## rhombohedral LaNiO3 (No. 167), vanadium incorporated on the Ni sublattice, 12.5% V doping
r2SCAN+rVV10 results
spin polarization around the Fermi energy: 91.03 %
total magnetic moment per cell: 9 μB
maximum spin magnetic moment on a single atom: 1.391 μB

## monoclinic Ge7Si2Sn3 (No. 8), neutral missing Ge atom (site 5 of 7), 36-atom supercell, referenced to the pure elements
DFT (PBEsol) results
defect formation enthalpy ΔHf: 1.80 eV

## orthorhombic ClI2Li3 (No. 44), Br incorporated on the I sublattice, substituted fraction x = 1/10
MACE-MPA-0 (machine-learned potential) results
substitution energy: -0.66 eV

## tetragonal Cl5Cs2HfI (No. 107)
r2SCAN meta-GGA results
directionally averaged hole effective mass (harmonic mean): 1.035 m0
Voigt–Reuss–Hill shear modulus: 6.22 GPa
modulus of elasticity (Hill average): 15.73 GPa
elastic modulus C11: 20.63 GPa
elastic modulus C12: 5.77 GPa
elastic modulus C13: 8.13 GPa

## CdSnBi2 (I-42d), neutral Sn vacancy, 32-atom cell, from the pure elements
DFT-LDA results
remark: doubtful: it includes the strain energy of another functional's geometry
defect formation enthalpy ΔHf: 1.96 eV

## tetragonal MoPdPt6 (No. 123)
HSE06 hybrid DFT results
density of electronic states g(E) within roughly 0.4 eV on either side of the Fermi level: 0.735 states/eV per atom

## ClH2La, neutral missing La atom in a sheet, supercell size: 72 atoms
r2SCAN meta-GGA results
height difference Δz between the highest and lowest atoms: 7.216 Å

## hexagonal Se4TaW (No. 187), neutral missing Ta atom, supercell size: 24 atoms
r2SCAN+rVV10 results
average outward displacement of the defect's nearest neighbors: 0.029 Å
displacement d_max of the most displaced host atom: 0.102 Å

## monoclinic zinc tungstate, Se incorporated on the W sublattice, substituted fraction x = 1/4
HISS results
computed widest band gap in the vicinity of the Fermi level: 4.518 eV
computed energy gap between occupied and unoccupied states: 4.518 eV

## hexagonal NiPdSn (No. 189), (10-10)-oriented surface, t_film = 12.2 Å
SG4 results
computed band-gap energy: 0.00 eV

## rhombohedral ordered Cs0.5K0.5O4Br0.5Cl0.5 (No. 160)
SevenNet-l3i5 (machine-learned potential) results
transverse acoustic velocity vT in polycrystalline form: 0.968 km/s
θD from the mean sound velocity: 121.2 K

## wolframite-type magnesium tungsten oxide, (001)-oriented surface, t_film = 7.4 Å
DFT (PBEsol) results
avg. NN distance rNN: 1.850 Å
extent of the slab's atomic coordinates along the surface normal: 6.786 Å
minimum distance between any two atoms: 1.767 Å

## trigonal Co2Fe3Pt (No. 164), (10-10)-oriented surface, t_film = 14.0 Å
HSE06 hybrid DFT results
density of electronic states g(E) within roughly 0.2 eV on either side of the Fermi level: 0.257 states/eV per atom
spin polarization around the Fermi energy: 6.56 %

## rhombohedral HfMgO6Y2 (No. 146), neutral antisite Y on the Hf sublattice, supercell size: 40 atoms
r2SCAN-L results
computed widest band gap in the vicinity of the Fermi level: 4.963 eV
computed energy gap between occupied and unoccupied states: 0.000 eV

## monoclinic ordered AuCuAl0.5In1.5Te4 (No. 5)
PET-OMat-S (machine-learned potential) results
transverse acoustic velocity vT in polycrystalline form: 1.643 km/s
θD from the mean sound velocity: 172.9 K

## monoclinic AlGa2N3 (No. 6), neutral missing Ga atom (site 4 of 4), supercell size: 48 atoms
HISS results
computed widest band gap in the vicinity of the Fermi level: 1.459 eV
computed energy gap between occupied and unoccupied states: 1.043 eV
total magnetic moment per cell: 3 μB
maximum spin magnetic moment on a single atom: 0.646 μB
experiment: AlGa2N3 (alloy, P63mc): band gap = 4.09 eV (film, photoluminescence peak)

## trigonal Fe4MoTa (No. 164), (10-10)-oriented surface, t_film = 8.1 Å
r2SCAN meta-GGA results
remark: doubtful
computed band-gap energy: 0.00 eV

## hexagonal LaNiP2Sc (No. 186)
MACE-MPA-0 (machine-learned potential) results
B0: 106 GPa

## Zr6C2N (P42/mnm)
r2SCAN meta-GGA results
length of lattice vector a: 5.471 Å
lattice constant c: 10.12 Å
mass density: 6.421 g/cm^3
avg. NN distance rNN: 2.290 Å
minimum distance between any two atoms: 2.283 Å

## hexagonal BiInN2Ti4 (No. 187), neutral antisite Bi on the Ti sublattice (site 2 of 2), 32-atom supercell, referenced to the pure elements
rev-vdW-DF2 results
remark: doubtful: it includes the strain energy of another functional's geometry
defect formation enthalpy ΔHf: 5.22 eV

## tetragonal Cu2O2Sr (No. 141), Te incorporated on the Cu sublattice, substituted fraction x = 1/12
r2SCAN meta-GGA results
substitution energy: 0.87 eV

## orthorhombic Ga5Zr3 (No. 63), Ti incorporated on the Zr sublattice (9-fold site), substituted fraction x = 1/12
DFT (PBEsol) results
substitution energy: 0.43 eV

## nickel trifluoride, (11-20)-oriented film, roughly 10 Å in thickness, outermost F sites occupied by H
DFT (PBEsol) results
net magnetization: 0.26 μB/atom

## YScGa (Pnma), (001) surface, 8.2 Å film
r2SCAN meta-GGA results
work function: 2.81 eV

## UAl3 (Pm-3m), (111) surface, 4.9 Å film
LDA (VWN) results
remark: not the ground state; doubtful: it includes the strain energy of another functional's geometry
surface formation energy: 1.70 J/m2

## cubic BHfRh3 (No. 221), neutral missing Hf atom, 35-atom supercell, referenced to the pure elements
r2SCAN meta-GGA results
defect formation enthalpy ΔHf: 4.63 eV

## tetragonal Al3NiRh2 (No. 123), (101)-oriented surface, t_film = 11.2 Å
HISS results
computed band-gap energy: 0.00 eV

## trigonal GaO3Si (No. 162), (11-20)-oriented surface, t_film = 7.0 Å
HSE06 hybrid DFT results
ionization potential (IP): 8.13 eV

## Rb2NaRhBr6, (10-10) film, about 13 Å thick (on the ordered crystal's own axes), with Tl for the outermost Rb
sX-LDA results
computed band-gap energy: 2.71 eV

## triclinic BiGeTe3 (No. 2), Ga incorporated on the Ge sublattice, substituted fraction x = 1/6
PET-OMat-S (machine-learned potential) results
substitution energy: -0.32 eV

## orthorhombic stannous oxide (No. 29)
EV93 results
directionally averaged hole effective mass (harmonic mean): 0.859 m0

## K2TlPO4 (Imm2), (100) surface, 14.2 Å film
SCAN+rVV10 results
ionization potential (IP): 5.25 eV